Benchmark for C6H8Cl2N4S2 (P21/c)

Volume. Calculations give 11.39 Å³/atom with r2SCAN+rVV10. In the lab it is 12.05 Å³/atom (298 K, diffraction).